DFT results

Task: estimate the LDA result for wurtzite GaN (P63mc) (remark: without LO-TO splitting).
Answer: top zone-centre optical mode 699 cm^-1
When it is measured, the highest zone-centre phonon is 692 cm⁻¹ (300 K, inelastic x-ray scattering).

Q: What does PW91 give for TaNi3 (No. 139) (on the lattice of TaPd3)?
A: The magnetization M is 0.00 Bohr magnetons per atom.

Task: estimate the RPBE result for SnSi7 (No. 6) (remark: doubtful: the gap is so narrow that the bands may be crossed or inverted).
Answer: theoretical lowest direct band-gap energy E_dir 0.152 eV

Task: estimate the PBEsol result for HfTiSi2 (No. 11) (+3% biaxial strain in the (100) plane, other dimensions held).
Answer: density of states N(E) averaged over approximately EF ± 0.2 eV 0.307 states/eV per atom, energy relative to the unstrained structure 31.05 meV atom⁻¹ and half-trace of the in-plane stress tensor (compression negative) 9.639 GPa

Q: What does r2SCAN give for IrMoO5 (Amm2) (-2.4% biaxial strain in the (001) plane)?
A: The atomic volume is 12.6 Å³/atom.

Q: What does SevenNet-l3i5 (machine-learned potential) give for MnCoNi6 (No. 123)?
A: The lowest ω_opt(Γ) (< 0 if imaginary) is 144.5 cm^-1.

Task: estimate the PBEsol result for AlInO3 (No. 155) (on the lattice of ScInO3).
Answer: theoretical VBM–CBM gap 1.50 eV

Task: estimate the GLLB-SC result for Mg2ZnO3 (No. 164) (-0.8% uniaxial strain along [1-100]).
Answer: mh* (harmonic average over directions) 1.374 mₑ

Q: What does PBE give for fcc Ru?
A: The atomic volume is 14.0 Å³/atom.
Experimentally, Ru (P63/mmc) has a volume of 13.57 Å³/atom (diffraction).

Q: What does TPSS give for ScGaN2 (No. 166)?
A: The atomic volume is 10.5 Å³/atom.

Q: What does PBEsol give for SrCaTi2O6 (No. 160) (on the lattice of BaCaTi2O6)?
A: The mean NN distance is 2.003 Å and the mean Sr-site bond distance (CN = 12) is 2.789 Å.

Q: What does SevenNet-l3i5 (machine-learned potential) give for HfCo5NiGe6 (Cmm2) (+1.5% uniaxial strain along [100])?
A: The atomic volume is 13.4 Å³/atom.

Q: What does PET-OMAD-S (machine-learned potential) give for GeSi2 (I-4m2) (+1% uniaxial strain along [001])?
A: The lowest ω_opt(Γ) (< 0 if imaginary) is 94.91 cm^-1.

Task: estimate the PET-OMAD-S (machine-learned potential) result for TaV2MoCN3 (P3m1).
Answer: formation energy per atom -0.88 eV atom⁻¹

Q: What does r2SCAN give for In2Al5PAs6 (No. 8) (+1.8% shear strain between [100] and [010]) (remark: doubtful)?
A: The electron effective mass m* is 0.34 mₑ.

Q: What does PBE+U give for Eu2Zn3Si (No. 26)?
A: The magnetization M is 2.40 Bohr magnetons per atom.